| Crystal | Symmetry | Case | observed | Functional | Remark | Result |
|---|---|---|---|---|---|---|
| orthorhombic GeAs2 | No. 55 | carriers: holes | - | HSE06 with spin-orbit coupling where it matters, averaged at 300 K, over all directions | - | average hole effective mass (HSE06) 0.58 m0 |
| hafnon (HfSiO4) | - | gap: HSE06, wavelength: 193, thickness: 500 | - | r2SCAN with independent particles and HSE06's gap, at 193 nm | - | refractive index n at 193 nm (below the direct band gap) 2.16; birefringence at 193 nm (if below the direct band gap) 0.052 |
| orthorhombic La4O4Se3 | No. 38 | - | - | HSEsol | - | E_f -3.07 eV/atom |
| orthorhombic BaZnGeSe4 | No. 40 | - | - | DFT-r2SCAN | - | E_f -1.12 eV/atom |
| rhombohedral Ta8Rh | No. 148 | - | - | DFT-r2SCAN | - | modulus of rigidity (G) 64 GPa; Young's modulus E 175 GPa |
| monoclinic Na2Mo3Te3O16 | No. 5 | - | band gap = 2.95 eV | DFT-HSE06 | - | computed energy gap 3.72 eV |
| LTT La2NiO4(100) surface | - | - | - | r2SCAN+U | - | ionization potential (IP) 5.20 eV |
| trigonal Ca6N3HI2 | No. 164 | - | - | the study of doping limits (r2SCAN, against HSE06's band edges) | - | VBM-referenced Fermi energy at the hole-doping limit 1.86 eV |
| half-Heusler LiMgSb | F-43m | (110) surface | - | DFT-r2SCAN | - | ionization potential (IP) 5.34 eV |
| monoclinic Sb3TeSe6(10-1) surface | No. 11 | - | - | r2SCAN+rVV10 | perhaps lowered by a distortion | surface formation energy 0.28 J/m^2 |
| monoclinic Cd2Zn2Te3Se(11-1) surface | No. 5 | - | - | DFT-r2SCAN | - | surface formation energy 0.30 J/m^2 |
| orthorhombic TiV2C | No. 63 | - | - | DFT-r2SCAN | - | mass density 5.86 g/cc; formation energy ΔEcp relative to the most competing phases 84 meV per atom; cohesive energy 5.83 eV/atom; total density of states (TDOS) at EF 0.69 per eV per atom |
| orthorhombic SrCaSn | No. 62 | - | - | DFT-r2SCAN | - | mass density 3.90 g/cc; formation energy ΔEcp relative to the most competing phases -36 meV per atom; cohesive energy 3.19 eV/atom |
| monoclinic Bi5Cu4S10(20-1) surface | No. 12 | - | - | r2SCAN+rVV10 | - | work function 5.15 eV |
| monoclinic Rb2Ca2Si3O9 | No. 7 | - | - | r2SCAN+rVV10 | - | mass density 3.12 g/cc; formation energy ΔEcp relative to the most competing phases -2 meV per atom; cohesive energy 5.93 eV/atom |
| zeta-MnZn13(20-1) surface | - | - | - | DFT-r2SCAN | - | surface formation energy 0.75 J/m^2 |
| monoclinic BaSr3Hf4O12(10-1) surface | No. 6 | - | - | DFT-r2SCAN | - | surface formation energy 1.27 J/m^2 |
| L12 ZrRh3(111) surface | - | - | - | DFT-r2SCAN | - | work function 4.44 eV |
| cubic Ba6ZrO8 | No. 225 | - | - | DFT-HSE06 | - | computed minimum direct band gap 4.00 eV |
| orthorhombic In11RhMo12O48 | No. 65 | - | - | r2SCAN+U | the magnetic order is undecided | net magnetic moment μ 0.00 μB/atom |
| orthorhombic SrGaP | No. 62 | - | - | DFT-r2SCAN | - | mass density 4.29 g/cc; formation energy ΔEcp relative to the most competing phases 13 meV per atom; cohesive energy 3.62 eV/atom; total density of states (TDOS) at EF 0.03 per eV per atom |
| orthorhombic Tl2Ni3S4 | No. 69 | elements: metals | - | DFT-r2SCAN | - | formation energy E_f of the most favorable swap defect between two different elements 3.01 eV |
| tetragonal Ni47PtCu16 | No. 139 | - | - | DFT-r2SCAN | - | B0 206 GPa |
| Ba3Sn2O7 | I4/mmm | (001) surface | - | the study of adsorption in HSE06 (starting from r2SCAN's structures) | at this coverage | H adsorption energy (HSE06) 0.78 eV |
| rhombohedral Gd(SH)S | No. 166 | - | - | r2SCAN+rVV10 | - | modulus of rigidity (G) 12 GPa; Young's modulus E 33 GPa |
| monoclinic Ti3SnO8(001) surface | No. 3 | against: GaAs | - | HSE06, as a correction to r2SCAN | - | HSE06 ionization potential 8.23 eV; EA (HSE06) 4.22 eV |
| rhombohedral Sr6ScAl(BO3)6 | No. 148 | - | - | DFT-r2SCAN | - | computed energy gap 5.37 eV |
| orthorhombic Mg3Pd2Ga9(001) surface | No. 71 | - | - | r2SCAN+rVV10 | - | surface formation energy 0.98 J/m^2 |
| Sb4Te3Se3 | Cm | - | - | r2SCAN+D4 | - | atomic volume 30.4 Å³ per atom |
| tetragonal Ag2MgGeTe4 | No. 121 | - | - | DFT-HSE06 | - | computed minimum direct band gap 0.81 eV; computed electronic band gap Eg with SOC included 0.57 eV |
| triclinic Na2Ni3O5 | No. 2 | - | - | r2SCAN+U+rVV10 | - | maximum magnetic moment on an individual atom 1.67 Bohr magnetons; μ0M 0.00 T; ferromagnetic stabilization energy relative to the lowest competing magnetic order -44 meV per magnetic atom |
| monoclinic Ag2TeBr6 | No. 14 | - | - | r2SCAN+rVV10 | - | computed energy gap 2.04 eV |